Task: estimate the HSEsol result for the (001) surface of MgO (Fm-3m) (12.6 Å film).
Answer: computed smallest direct gap 5.084 eV
In the lab, bulk MgO (Fm-3m) shows a band gap of 7.7 eV (approximate).

Task: estimate the PBE result for the (11-20) surface of CuPt-ordered In2AsSb (R3m) (slab thickness = 6.7 Å).
Answer: computed smallest direct gap 0.628 eV
In the lab, InAs0.50Sb0.50 (alloy, zinc blende, F-43m) shows a band gap of 0.11 eV (film, 5 K, magneto-infrared transmission).

Task: estimate the HSE06 result for a sheet of 4H-SnS2 (P6_3mc) (layer count 3).
Answer: computed smallest direct gap 2.521 eV
In the lab, bulk SnS2 (P-3m1) shows a smallest direct gap of 2.88 eV (optical measurement).

Task: estimate the HSE06@PBE result for the (010) surface of BaNCSCl (P2_1/m) (slab thickness = 6.9 Å).
Answer: computed smallest direct gap 5.104 eV

Q: What does HSE03 give for the (11-20) surface of MgZn3O4 (P3m1) (slab thickness = 8.1 Å)?
A: The computed smallest direct gap is 3.071 eV.
As measured, MgZn3O4 (alloy, P63mc) has a band gap of 3.83 eV (film, optical absorption).

Q: What does PBE give for the (010) surface of SrMgF4 (Cmc2_1) (slab thickness = 14.7 Å)?
A: The computed smallest direct gap is 6.301 eV.

Q: What does HSE06 give for SrZn2As2 (P-3m1)?
A: The computed smallest direct gap is 1.096 eV.

Q: What does HSE06@PBE give for Zn3SSeTe (Cm)?
A: The computed smallest direct gap is 1.833 eV.